Computed values

compound, symmetry, functional, remark, energy of formation [eV/atom], expt.
N8Si5Sr2, "Pmn21, No. 31", r2SCAN+D3, -, -1.46, -
orthorhombic S3Sb2, -, r2SCAN, -, -0.30, "formation enthalpy -129.7 kJ/mol, or -0.2689 eV/atom (powder, 298 K, direct synthesis calorimetry)"
ErPt2 Laves phase, -, vdW-DF2, -, -1.09, "formation enthalpy -323.3 kJ/mol (powder, direct synthesis calorimetry)"
TmPt2, Fd-3m, vdW-DF3-opt2, -, -1.12, -
K2Mo3O10, C2/c, B3LYP, -, -2.23, -
ClCrO, "Pmmn, No. 59", vdW-DF3-opt2, -, -1.75, "formation enthalpy -566.47 kJ/mol, or -1.957 eV/atom (298 K)"
OTeTh, "P4/nmm, No. 129", r2SCAN, it relaxed far from the starting structure, -2.90, -
BaIn2O4, P21/c, HSE06, -, -1.93, -